Simulation summary

Calculations on orthorhombic SiSe<sub>2</sub> (Ibam) with G0W0 with spin-orbit coupling yield a calculated band gap E<sub>g</sub> of 3.49 eV. Experimentally, SiSe2 (phase not stated) has a band gap of 2.4 eV.
With r2SCAN+U, we obtain for MgFeGe<sub>2</sub>O<sub>6</sub> (C2/c) a calculated band gap E<sub>g</sub> of 1.78 eV.
Calculations on RbTlHfSe3 (P21/m) with G0W0 with spin-orbit coupling yield a calculated band gap E<sub>g</sub> of 2.07 eV.
Calculations on Mn7Ni9 (I4/mmm) with DFT-r2SCAN yield a calculated band gap E<sub>g</sub> of 0.00 eV.
Calculations on Ga2BiAs (I-42d) with DFT-HSE06 yield a calculated band gap E<sub>g</sub> of 0.00 eV.
Calculations on TlCaPO<sub>4</sub>·6H<sub>2</sub>O (Pmn2<sub>1</sub>) with an optimally tuned hybrid with spin-orbit coupling yield a calculated band gap E<sub>g</sub> of 7.35 eV.
Calculations on Al<sub>5</sub>As<sub>3</sub>Se<sub>3</sub> (Pmm2) with evGW0 yield a calculated band gap E<sub>g</sub> of 2.74 eV.
With DFT-HSE06, we obtain for wurtz-stannite Li<sub>2</sub>CdGeO<sub>4</sub> a calculated band gap E<sub>g</sub> of 4.17 eV.
With DFT-HSE06, we obtain for BaCuTeF (P4/nmm) (non-spin-polarized) a calculated band gap E<sub>g</sub> of 2.02 eV. When BaCuTeF (P4/nmm) is measured, the band gap is 2.3 eV (298 K, bulk).
With DFT-HSE06, we obtain for PbZrO<sub>4</sub> (P2/c) a calculated band gap E<sub>g</sub> of 3.31 eV.
With DFT-HSE06, we obtain for BaAl4O7 (C2/c) a calculated band gap E<sub>g</sub> of 5.41 eV.
Calculations on K<sub>2</sub>UO<sub>4</sub> (I4/mmm) with DFT-r2SCAN yield a calculated band gap E<sub>g</sub> of 2.24 eV.
Calculations on Al<sub>2</sub>Te<sub>4</sub>O<sub>11</sub> (P2<sub>1</sub>/c) with r2SCANh yield a calculated band gap E<sub>g</sub> of 3.97 eV.
With DD-r2SCANH, we obtain for MgSiO3 (Pbcn) a calculated band gap E<sub>g</sub> of 8.93 eV. Measurements on MgSiO3 (enstatite, Pbca) find a band gap of 8.8 eV (300 K, normal-incidence specular reflectance).
With DFT-HSE06, we obtain for AcAs (Fm-3m) a calculated band gap E<sub>g</sub> of 0.43 eV.
With DFT-HSE06, we obtain for Cu3TaTeSe2S (Cm) a calculated band gap E<sub>g</sub> of 2.27 eV.
With DFT-HSE06, we obtain for Ba3Zn2P4 (C2/m) a calculated band gap E<sub>g</sub> of 0.23 eV.
Calculations on calcite-type AlBO<sub>3</sub> with DFT-HSE06 yield a calculated band gap E<sub>g</sub> of 7.94 eV.
With r2SCAN+rVV10, we obtain for Mg<sub>2</sub>Ti<sub>3</sub>O<sub>8</sub> (P31c) a calculated band gap E<sub>g</sub> of 3.30 eV.
With DFT-HSE06, we obtain for Mg<sub>2</sub>Ga<sub>2</sub>SeS<sub>4</sub> (P-3m1) a calculated band gap E<sub>g</sub> of 1.22 eV.
With DD-RSH-CAM with spin-orbit coupling, we obtain for zinc blende CdSe (F-43m) a calculated band gap E<sub>g</sub> of 1.94 eV. Experiment gives it a band gap of 1.7 eV (zincblende, 300 K).
Calculations on CaZn<sub>2</sub>As<sub>2</sub> (P-3m1) with DFT-HSE06 yield a calculated band gap E<sub>g</sub> of 1.23 eV.
With G0W0 with spin-orbit coupling, we obtain for scheelite-type AgTcO<sub>4</sub> a calculated band gap E<sub>g</sub> of 2.98 eV.
With DFT-HSE06, we obtain for Rb<sub>2</sub>Li<sub>2</sub>GeO<sub>4</sub> (P-1) a calculated band gap E<sub>g</sub> of 5.39 eV.
Calculations on orthorhombic SiAs<sub>2</sub> with DFT-HSE06 yield a calculated band gap E<sub>g</sub> of 1.54 eV.
With DFT-r2SCAN, we obtain for NaCuNiSnO4 (P2/m) a calculated band gap E<sub>g</sub> of 1.08 eV.
Calculations on SnSb<sub>2</sub>Te<sub>4</sub> (R-3m) with DFT-HSE06 yield a calculated band gap E<sub>g</sub> of 0.25 eV.
Calculations on LiNb2O5 (P-1) (no spin) with DFT-HSE06 yield a calculated band gap E<sub>g</sub> of 0.55 eV.
Calculations on Ho<sub>3</sub>RuC<sub>4</sub> (C2/m) with DFT-r2SCAN (remark: 4f levels left out) yield a calculated band gap E<sub>g</sub> of 0.00 eV.
With DFT-HSE06, we obtain for V4O7 (P-1) a calculated band gap E<sub>g</sub> of 0.87 eV. When it is measured, the band gap is 0.15 eV.
With DFT-HSE06, we obtain for Ba<sub>3</sub>GeO<sub>4</sub> (Pmn2<sub>1</sub>) a calculated band gap E<sub>g</sub> of 3.50 eV.
Calculations on GaAl<sub>2</sub>N<sub>3</sub> (Cmc2<sub>1</sub>) with DFT-HSE06 yield a calculated band gap E<sub>g</sub> of 4.78 eV. Measurements on GaAl2N3 (alloy, P63mc) find a band gap of 4.87 eV (film, optical transmittance and reflectance).